First-principles data

compound & symmetry & system & method & remark & result & observed \\
\hline
TaGdO$_4$ & P2/c & (001)-plane biaxial strain: -1% & DFT (r2SCAN) & - & largest single-site spin moment (m$_{max}$) 6.928 μ_B; strain energy 2.207 meV atom⁻¹; average in-plane stress (tensile positive) -2.850 GPa & - \\
EuOH & R$\bar{3}$m & (0001)-plane biaxial strain: -3% & DFT (r2SCAN) & - & largest single-site spin moment (m$_{max}$) 6.051 μ_B; strain energy 19.10 meV atom⁻¹; average in-plane stress (tensile positive) -7.915 GPa & - \\
AuNi$_2$Pt$_3$ & P4/mmm & - & hybrid DFT (HSE06) & - & largest single-site spin moment (m$_{max}$) 1.331 μ_B & - \\
CuSiSO$_2$ & Pmc2$_1$ & at 4 GPa & PBEsol+D3 & doubtful: the run may have ended in a false, metastable or unconverged electronic or spin state & largest single-site spin moment (m$_{max}$) 0.006 μ_B & - \\
V$_2$SiO$_5$ & I4$_1$/amd & uniaxial strain ε = -1.5% along [001] & DFT (r2SCAN) & - & largest single-site spin moment (m$_{max}$) 1.674 μ_B; strain energy 1.488 meV atom⁻¹; uniaxial tensile stress (negative in compression) -2.821 GPa & - \\
CuZnSr$_4$O$_6$ & C2/m & - & TASK & - & largest single-site spin moment (m$_{max}$) 0.555 μ_B & - \\
ZnVCaF$_6$ & P312 & - & LDA+U & - & largest single-site spin moment (m$_{max}$) 2.638 μ_B & - \\
rhombohedral YCrO₃ & R3̄c, rhombohedral & lattice fixed to that of LaCrO₃ & PBEsol+SOC & - & largest single-site spin moment (m$_{max}$) 2.746 μ_B; largest magnitude of the atomic orbital moment μ$_L$ 0.034 μ_B & unstrained YCrO3 (Pnma): ordered moment = 2.96 μB (for Cr, 4.2 K) \\
NiC$_2$N$_2$S$_2$ & C2/m & - & r2SCAN+rVV10 & - & largest single-site spin moment (m$_{max}$) 1.490 μ_B & ordered moment = 1.75 μB (for Ni, at 1.5 K, by neutron diffraction, on a powder) \\
AuO$_2$F$_6$ & P$\bar{1}$ & at 3 GPa & rev-vdW-DF2 & - & largest single-site spin moment (m$_{max}$) 0.421 μ_B & - \\
NiMg$_2$O$_3$ & Immm & - & PBE0-1/3 & - & largest single-site spin moment (m$_{max}$) 1.757 μ_B & - \\
Mn$_3$MgSeTe$_3$ & C2 & same cell size and shape as MgMn$_3$STe$_3$ & DFT (r2SCAN) & - & largest single-site spin moment (m$_{max}$) 4.421 μ_B & - \\
RuLu$_2$LiO$_6$ & P2$_1$/c & uniaxial strain ε = -2.4% along [010] & hybrid DFT (HSE06) & - & largest single-site spin moment (m$_{max}$) 1.841 μ_B; strain energy 3.466 meV atom⁻¹; uniaxial tensile stress (negative in compression) -4.238 GPa & - \\
VMoS$_2$Se$_2$ & P3m1 & at 4 GPa & HSE06+D3(BJ) & - & largest single-site spin moment (m$_{max}$) 1.022 μ_B & - \\
wolframite-type MoNiO$_4$ & P2/c & (001)-plane biaxial strain: -3% & r2SCAN+rVV10 & not the ground state & largest single-site spin moment (m$_{max}$) 1.609 μ_B; strain energy 18.04 meV atom⁻¹; average in-plane stress (tensile positive) -9.604 GPa & unstrained MoNiO4 (C2/m): ordered moment = 1.62 μB (for Ni, 1.5 K, neutron powder diffraction) \\
MnTe & Cmc21 & +2.4% uniaxial strain along [100], other dimensions held & DFT (LDA) & - & largest single-site spin moment (m$_{max}$) 4.510 μ_B & unstrained MnTe (NiAs type, P63/mmc): ordered moment = 5 μB (for Mn) \\
InGeCrF$_6$ & P3 & uniaxial strain ε = -0.75% along [11$\bar{2}$0] & rVV10 & - & largest single-site spin moment (m$_{max}$) 2.472 μ_B; strain energy 0.116 meV atom⁻¹; uniaxial tensile stress (negative in compression) -0.301 GPa & - \\
RuLaBa$_2$O$_6$ & R$\bar{3}$ & - & DFT (r2SCAN) & not the ground state & largest single-site spin moment (m$_{max}$) 1.820 μ_B & RuLaBa2O6 (P-1): ordered moment = 1.96 μB (powder, for Ru, neutron diffraction) \\
NaFeO6Br & P312 & on the lattice of NaFeO6I & LDA+U & - & largest single-site spin moment (m$_{max}$) 2.058 μ_B & - \\
ScCu$_2$CrN & P4/mmm & - & hybrid DFT (HSE06) & doubtful: a reported test of magnetic order or of stability may not show what is said of it & largest single-site spin moment (m$_{max}$) 2.959 μ_B & - \\
AuCrS2 & R-3m & +1% biaxial strain in the (10-10) plane & mBEEF & - & largest single-site spin moment (m$_{max}$) 3.075 μ_B & - \\
MnSiO$_3$ & R$\bar{3}$ & (0001)-plane biaxial strain: -0.8% & OFR2 & - & largest single-site spin moment (m$_{max}$) 4.398 μ_B & - \\
AlCoMn$_2$ & F$\bar{4}$3m & under +3% shear between [110] and [001] & DFT-PBEsol & doubtful & largest single-site spin moment (m$_{max}$) 2.382 μ_B; strain energy 5.035 meV atom⁻¹; shear component of the stress tensor 4.780 GPa & - \\
cubic ZrMnF$_6$ & - & - & DFT (r2SCAN) & - & largest single-site spin moment (m$_{max}$) 4.444 μ_B & - \\